[DFT (r2SCAN)] MgPd6In (space group P4/mmm, no. 123): compression modulus = 151 GPa
[HLE17] GaAl4PAs4 (space group R3m, no. 160): effective mass of electrons = 0.13 m_0
[HSE12] CsTlIn2ICl3 (space group Pm, no. 6), at the lattice parameters of RbTlIn2ICl3: calculated smallest direct gap = 2.975 eV
[DFT (LDA)] Ba2HfGeO6 (space group P4/mmm, no. 123), ε_[100] = +2%, uniaxial: energy relative to the unstrained structure = 4.403 meV/atom, uniaxial stress (tension positive) = 5.485 GPa
[hybrid DFT (HSE06)] Ba3Mg2Cu2As4 (space group P-3m1), on the lattice of Ba3Mg2Cu2Sb4: calculated Eg = 0.62 eV
[hybrid DFT (HSE06)] BaSrSeTe (space group R3m, no. 160): a = 4.701 angstrom, lattice constant c = 23.14 angstrom, ρ_calc = 4.853 g/cc, average distance from each atom to its closest neighbor = 3.272 angstrom
[AM05] YNbSe4 (space group I4_1/a, no. 88): calculated smallest direct gap = 0.452 eV
[r²SCAN+rVV10] V3Re4Si (space group Pmmm, no. 47) (remark: doubtful: it includes the strain energy of another functional's geometry): enthalpy of formation = -0.40 eV per atom
[DFT (PBEsol)] BaRh3Zn2 (space group P6/mmm), -3.6% biaxial strain in the (0001) plane: energy relative to the unstrained structure = 35.33 meV/atom, average in-plane stress (tensile positive) = -9.124 GPa
[hybrid DFT (HSE06)] AgCd2AlTe4 (space group I-42m, no. 121): calculated smallest direct gap = 1.760 eV, hole conductivity effective mass (directional harmonic mean) = 0.350 m_0
[rVV10] C4H4Cl2 (space group P-1, no. 2), at 4.5 gigapascals: mean atomic volume = 10.5 Å3/atom
[SevenNet-l3i5 (machine-learned potential)] La2YAg3O6 (space group C2/m): compression modulus = 98 GPa
[DFT (PBEsol)] Ti4Rh4Bi3As (space group P-43m, no. 215) (remark: doubtful: two programs disagree under PBEsol): n at 193 nm = 1.349
[DFT (PBEsol)] TaO2 (space group I4_1/a, no. 88), [110]–[001] shear strain: +3% (remark: without LO-TO splitting): highest phonon wavenumber at q = 0 (without LO–TO splitting) = 768 cm^-1
[hybrid DFT (HSE06)] CrAlF6 (space group P4/mmm, no. 123), P4/mmm-ordered, unlike-pair fraction 33%: maximum site-projected spin moment = 2.532 μB, total-energy difference E − E(ordered Fm-3m) = 21.14 meV/atom
[hybrid DFT (HSE06)] V2Pb (space group I4/mmm), on the lattice of V2Sn: density of states N(E) averaged over approximately EF ± 0.2 eV = 0.379 states/eV per atom, average Fermi velocity = 4.809 10⁵ m/s
[DFT (r2SCAN)] WTa2Mo2C5 (space group R3m): ρ_calc = 12.37 g/cc, average distance from each atom to its closest neighbor = 2.189 angstrom, a = 3.116 angstrom, lattice constant c = 38.22 angstrom, mean Ta-site bond distance (CN = 6) = 2.219 angstrom
[DFT (LDA)] AlB2-type MnB2: density of states N(E) averaged over approximately EF ± 0.4 eV = 0.296 states/eV per atom, maximum site-projected spin moment = 2.169 μB [expt.: ordered moment 2.6 μB (powder, for Mn, neutron diffraction)]
[GW (G₀W₀@PBE)] Al2SeS (space group P-3m1): calculated Eg = 2.20 eV
[BEEF-vdW] AsSb2Te4 (space group R-3m, no. 166): mean atomic volume = 32.5 Å3/atom
[HSE03] Ga2Al3PAs4 (space group Imm2, no. 44): calculated smallest direct gap = 1.891 eV
[hybrid DFT (HSE06)] NbTaGe (space group P4/nmm, no. 129) (remark: doubtful: it includes the strain energy of another functional's geometry): enthalpy of formation = -0.42 eV per atom
[LAK] Sn2TeSe6 (space group P-31m, no. 162): calculated Eg = 0.63 eV
[DFT (PBEsol)] Sr2HfBiO6 (space group R3, no. 146), at the lattice parameters of Ca2HfBiO6: calculated Eg = 0.00 eV
[DFT (r2SCAN)] In2Al5P6As (space group R3m, no. 160), (11-20) in-plane biaxial strain of +0.75%: calculated smallest direct gap = 2.264 eV
[PET-MAD-S 1.6 (machine-learned potential)] Al4GeSb2Se (space group I-42m): enthalpy of formation = -0.31 eV per atom
[PBEsol+DMFT] Co3Si (space group P6_3/mmc, no. 194): largest paramagnetic-state d-shell local moment at long times = 0.270 μB, max. instantaneous d moment = 1.434 μB, quasiparticle mass enhancement factor m*/mb = 1.538
[MS1] Zn5HgSSe5 (space group R3): calculated Eg = 1.22 eV
[SevenNet-0 (machine-learned potential)] Rh4Ni3 (space group Cm, no. 8) (remark: without LO-TO splitting): highest phonon wavenumber at q = 0 (without LO–TO splitting) = 241 cm^-1
[hybrid DFT (HSE06)] TiIr2 (space group Cmmm, no. 65): compression modulus = 301 GPa
[DFT (PBEsol)] LiLu2NbO6 (space group P2_1/c, no. 14), (010) in-plane biaxial strain of +1.6%: effective mass of electrons = 1.31 m_0
[DFT (PBEsol)] RbKZnTe (space group F-43m, no. 216) (remark: without LO-TO splitting): highest phonon wavenumber at q = 0 (without LO–TO splitting) = 106 cm^-1